First-principles data

formula & space group & theory & longitudinal speed of sound in a polycrystal [km/s] & transverse speed of sound in a polycrystal [km/s] & elastic Debye temperature [K] & experimental value \\
\hline
rock-salt ScN & - & SevenNet-l3i5 (machine-learned potential) & 9.498 & 5.726 & 835.9 & Debye temperature = 721 K \\
B2 RbCl & - & DFT (LDA) & 3.583 & 2.044 & 225.1 & RbCl (Fm-3m): transverse speed of sound = 1.658 km/s (isotropic speed); RbCl (NaCl structure, Fm-3m): Debye temperature = 169 K (298 K, from elastic constants, from room-temperature elastic constants); RbCl (rock salt, Fm-3m): longitudinal speed of sound = 3.07 km/s (298 K, Hill average from single-crystal stiffnesses, ultrasonic pulse) \\
CaH2 & No. 225 & PET-OMat-S+D3(BJ) (machine-learned potential) & 7.496 & 4.581 & 643.7 & - \\